Experiment gives unstrained NbC (Fm-3m) a zone-centre TO phonon of 17 THz, or 567 cm⁻¹ (zone-centre optical mode, TO and LO not distinguished). When rock-salt niobium(IV) carbide (+0.8% (111) biaxial strain) is calculated with PET-OMat-S (machine-learned potential) (remark: without LO-TO splitting), the highest optical phonon frequency at Γ is 473 cm^-1. When MgTiO3 (R-3) at ambient pressure is measured, the highest zone-centre phonon is 714 cm⁻¹ (powder, 293 K, Raman spectroscopy). We ran PET-OMAD-S (machine-learned potential) on geikielite (magnesium metatitanate) [R-3] (at 2.5 gigapascals) (remark: without LO-TO splitting) and found that its highest optical phonon frequency at Γ is 705 cm^-1. We ran GGA-PBEsol on ZrNi2Si2 [I4/mmm] (remark: without LO-TO splitting) and found that its highest optical phonon frequency at Γ is 501 cm^-1. We ran PET-OMAD-S (machine-learned potential) on Al3Co [P4/mmm] (remark: without LO-TO splitting) and found that its highest optical phonon frequency at Γ is 311 cm^-1. Measurements on unstrained SiC (3C (zinc blende), F-43m) find a highest zone-centre phonon of 797.5 cm⁻¹ (292 K, FTIR reflectance). We ran GGA-PBEsol on 3C-SiC [F-43m] (+5.4% shear strain between [001] and [110]) (remark: without LO-TO splitting) and found that its highest optical phonon frequency at Γ is 815 cm^-1. We ran GGA-PBEsol on In3GaSb4 [P-43m] (remark: without LO-TO splitting) and found that its highest optical phonon frequency at Γ is 194 cm^-1. When B32 GaLi is calculated with GGA-PBE (remark: without LO-TO splitting), the highest optical phonon frequency at Γ is 343 cm^-1. When Ga2Y [P6/mmm] (+1.2% (0001) biaxial strain) is calculated with GGA-PBEsol (remark: without LO-TO splitting), the highest optical phonon frequency at Γ is 262 cm^-1. When NaCl-type cesium hydride is calculated with PET-OMAD-S (machine-learned potential) (remark: without LO-TO splitting), the highest optical phonon frequency at Γ is 388 cm^-1. We ran GGA-PBEsol on Mo2Ta [Fmmm] (remark: without LO-TO splitting) and found that its highest optical phonon frequency at Γ is 244 cm^-1. We ran SevenNet-0 (machine-learned potential) on B2 CuPd [Pm-3m] (-2.4% (001) biaxial strain) (remark: without LO-TO splitting) and found that its highest optical phonon frequency at Γ is 198 cm^-1. We ran GGA-PBEsol on AlBNP [P3m1] (remark: without LO-TO splitting) and found that its highest optical phonon frequency at Γ is 856 cm^-1. We ran r²SCAN on Cu2La [P6/mmm] (remark: without LO-TO splitting) and found that its highest optical phonon frequency at Γ is 182 cm^-1. We ran PET-OMat-S (machine-learned potential) on SnAgNi2 [Fm-3m] (remark: without LO-TO splitting) and found that its highest optical phonon frequency at Γ is 198 cm^-1. We ran GGA-PBEsol on arsenopyrite-type OsAsS (remark: without LO-TO splitting) and found that its highest optical phonon frequency at Γ is 482 cm^-1. Experiment gives SbCuS2 (orthorhombic chalcostibite, Pnma) a highest zone-centre phonon of 332 cm⁻¹ (film, Raman spectroscopy). We ran PET-MAD-S 1.6 (machine-learned potential) on SbCuS2 [P3m1] (remark: without LO-TO splitting) and found that its highest optical phonon frequency at Γ is 326 cm^-1.